Simulation summary

* ordered PbGe0.5Si2.5 (Cmm2, no. 35), uniaxially strained by +1.6% along [001], zero transverse strain: PBEsol (remark: doubtful) electronic DOS in a window of about ±0.2 eV centered on the Fermi energy 0.081 states/eV per atom
* PtTe (Fm-3m, no. 225): PET-OMat-S (machine-learned potential) total energy with respect to the R-3m structure 182.0 meV per atom
* Ba2LaNbO6 (C2/m, no. 12), (100)-plane biaxial strain: +2%: PBE average volume per atom 17.0 Å³ per atom [measured: unstrained Ba2LaNbO6 (C2/m): volume 16.10 Å³/atom (diffraction)]
* BaGeO2, sheet: r2SCAN mh* (harmonic average over directions) 1.929 m_0